Computed values

## Bi2Sb4Te9 (P-1), I substituting for Te (site 3 of 5), 1 in 18
PBE+D3(BJ) results
a-axis length: 4.360 Å
unit cell dimension b: 10.31 Å
c: 11.47 Å
average distance from the impurity site to the 3 nearest atoms: 3.224 Å
ΔV_atom/V_atom: 0.921 %

## orthorhombic Ta2WMo2 intermetallic (Fmmm), (010) slab, 6.8 Å film
GGA-PBEsol results
surface formation energy: 3.09 J/m²

## CoCu2 (I4/mmm)
GGA-PBEsol results
frequency of the lowest Γ-point optical mode (negative values denote imaginary frequencies): 155.9 1/cm

## tetragonal ZnCeSbO (P4/nmm)
GGA-PBEsol results
a-axis length: 4.090 Å
c: 9.379 Å
crystallographic density Dx: 7.266 g/cm3
avg. NN distance rNN: 2.528 Å
smallest interatomic separation: 2.348 Å
experiment: a = 4.198, c = 9.474 Å (powder, 293 K, X-ray diffraction)

## monoclinic Li3PSeS3 (Cm)
DFT-LDA results
remark: doubtful
average electron effective mass: 1.71 m_e

## orthorhombic Ca3GeO (Imma)
GGA-PBEsol results
shear modulus (VRH average): 36.88 GPa
Young's modulus (Voigt–Reuss–Hill average): 92.46 GPa
Poisson's ratio from the Hill-averaged bulk and shear moduli: 0.253
longitudinal wave speed cL in a polycrystal: 5.730 km s⁻¹
transverse wave speed cT in a polycrystalline solid: 3.294 km s⁻¹
ΘD (elastic): 398.6 K

## cubic cesium molybdenum thallium fluoride (Cs2MoTlF6) (Fm-3m), (110) slab, 6.8 Å film
r²SCAN+D3(BJ) results
remark: doubtful: it includes the strain energy of another functional's geometry
surface formation energy: 0.27 J/m²

## monoclinic antimony trisulfide (C2/m), atomically thin sheet, 1 layer
HSE03 results
ionization potential (IP): 6.45 eV

## trigonal GaInAsSb(11-20) slab (P3m1), 8.6 Å film
AM05 results
electron affinity: 3.61 eV

## monoclinic tin germanide (SnGe4) (C2/m), H_{i}^0 center, 30-atom cell
WC results
remark: doubtful
DOS near EF (about ±0.4 eV): 0.130 states/eV per atom

## AlIn5Se6, sheet
GGA-PBE results
remark: doubtful
electron affinity: 4.30 eV

## monoclinic Zn3Hg2S2Te3 (Cm), Cu_{Zn} center (site 1 of 3), 1 in 9
GGA-PBEsol results
remark: doubtful: the moment doesn't fit the electron count, so bands are partly filled on this k-mesh
total magnetization of the cell: 0.742 μ_B
largest atomic spin magnetic moment: 0.074 μ_B